First-principles data

Compound & Symmetry & Method & Remark & Result & experimental value \\
\hline
Ca2Fe2O5 & Pnma & PBE0 & - & site-resolved spin magnetic moment of Fe 3.94 μ_B & ordered moment = 4.5 μB (for Fe, 4.2 K) \\
B20 FeGe & P2_13, cubic & MS2 & - & site-resolved spin magnetic moment of Fe 0.77 μ_B & ordered moment = 1 μB (cubic B20, for Fe, quoted from earlier work) \\
o-Fe7C3 & Pnma, orthorhombic & revPBE & - & site-resolved spin magnetic moment of Fe 1.93 μ_B & - \\
gupeiite (Fe3Si) & - & B3LYP & - & site-resolved spin magnetic moment of Fe 2.91 μ_B & ordered moment = 2.15 μB (Cu2MnAl type, for Fe, Fe II site) \\
franklinite (ZnFe2O4) & - & revPBE & - & site-resolved spin magnetic moment of Fe 3.69 μ_B; site-resolved spin magnetic moment of O 0.08 μ_B & ordered moment = 4 μB (spinel, for Fe, extrapolated to 0 K) \\
marcasite-type FeSe2 & Pnnm, orthorhombic & r²SCAN+D4 & - & site-resolved spin magnetic moment of Fe 0.00 μ_B & - \\
double perovskite Cs2NaFeCl6 & - & GGA-PBEsol & - & site-resolved spin magnetic moment of Fe 3.82 μ_B & ordered moment = 3.4 μB (for Fe, 1.5 K, neutron powder diffraction) \\
BaFeF4 & Cmc21 & r²SCAN+rVV10 & - & site-resolved spin magnetic moment of Fe 3.36 μ_B & ordered moment = 4.2 μB (for Fe) \\
orthorhombic YFeO3 & - & rVV10 & - & site-resolved spin magnetic moment of Fe 3.49 μ_B & - \\
DyFeO3 orthoferrite & - & revPBE & 4f moments left out & site-resolved spin magnetic moment of Fe 3.59 μ_B & - \\
spinel FeCr2S4 & Fd-3m, cubic & rVV10 & - & site-resolved spin magnetic moment of Fe 2.89 μ_B; site-resolved spin magnetic moment of Cr 2.52 μ_B & ordered moment = 4.2 μB (powder, for Fe, neutron diffraction), ordered moment = 2.64 μB (for Cr, at 4 K, by neutron diffraction, on a powder) \\
B2 FeAl & - & BEEF-vdW & - & site-resolved spin magnetic moment of Fe 1.34 μ_B & ordered moment = 0 μB (for Fe) \\
XA-type Fe2CoSi & - & r²SCAN0 & - & site-resolved spin magnetic moment of Fe 3.18 μ_B; site-resolved spin magnetic moment of Co 1.80 μ_B & - \\
L12 FeNi3 & Pm-3m & r²SCAN+rVV10 & - & site-resolved spin magnetic moment of Fe 3.18 μ_B; site-resolved spin magnetic moment of Ni 0.81 μ_B & ordered moment = 2.99 μB (Cu3Au type, for Fe, ordered state), ordered moment = 0.62 μB (for Ni, neutron diffraction) \\
Fe4 O5 & Cmcm, orthorhombic & HSE & - & site-resolved spin magnetic moment of Fe 3.89 μ_B; site-resolved spin magnetic moment of O 0.20 μ_B & - \\
Fe3Al2Si3O12 garnet & - & r²SCAN+U & - & site-resolved spin magnetic moment of Fe 3.56 μ_B & - \\
orthoferrite SmFeO3 & Pnma & r²SCAN+U & 4f moments left out & site-resolved spin magnetic moment of Fe 3.93 μ_B & ordered moment = 3.692 μB (single crystal, for Fe, single-crystal neutron diffraction at 300 K) \\
FeBr2 & P-3m1 & r²SCAN & - & site-resolved spin magnetic moment of Fe 3.57 μ_B & ordered moment = 4.2 μB (for Fe, 4.2 K) \\
spinel FeV2O4 & - & vdW-DF3-opt2 & - & site-resolved spin magnetic moment of Fe 3.05 μ_B; site-resolved spin magnetic moment of V 1.45 μ_B & ordered moment = 0.85 μB (spinel, for V) \\
CuAl2-type Fe2B & - & PBE+D3 & - & site-resolved spin magnetic moment of Fe 1.77 μ_B & ordered moment = 1.9 μB (tetragonal CuAl2-type, for Fe) \\
hedenbergite (CaFeSi2O6) & - & revTPSS & - & site-resolved spin magnetic moment of Fe 3.40 μ_B & - \\
cubanite (CuFe2S3) & Pnma & optB86b-vdW & - & site-resolved spin magnetic moment of Fe 2.63 μ_B & ordered moment = 3.2 μB (orthorhombic cubanite, single crystal, for Fe, neutron diffraction) \\
cementite (Fe3C) & Pnma, orthorhombic & B3LYP & - & site-resolved spin magnetic moment of Fe 2.79 μ_B & - \\
inverse Heusler Fe2CoGa & - & BLYP & - & site-resolved spin magnetic moment of Fe 2.57 μ_B; site-resolved spin magnetic moment of Co 1.18 μ_B & - \\
β-FeSi2 & - & rev-vdW-DF2 & - & site-resolved spin magnetic moment of Fe 0.00 μ_B & - \\
θ-Fe4Al13 & C2/m & revPBE & - & site-resolved spin magnetic moment of Fe 0.00 μ_B & - \\
Fe3P & I-4 & PBE+D3 & - & site-resolved spin magnetic moment of Fe 2.12 μ_B & ordered moment = 1.83 μB (for Fe, neutron diffraction) \\
iron pyrite (FeS2) & - & LAK & - & site-resolved spin magnetic moment of Fe 3.48 μ_B & - \\
Ba1 Fe2 Se3 & Pnma, orthorhombic & PBE0 & - & site-resolved spin magnetic moment of Fe 3.42 μ_B & ordered moment = 2.75 μB (for Fe, at 5 K, by neutron diffraction, on a powder) \\
jamesonite (Pb4FeSb6S14) & - & r²SCAN & - & site-resolved spin magnetic moment of Fe 3.37 μ_B & - \\
olivine LiFePO4 & - & GGA-PBEsol & - & site-resolved spin magnetic moment of Fe 3.25 μ_B & ordered moment = 3.93 μB (olivine, single crystal, for Fe, 10 K, single-crystal neutron diffraction) \\
Fe2 Lu1 O4 & R-3m, rhombohedral & PBE+U & - & site-resolved spin magnetic moment of Fe 3.68 μ_B & - \\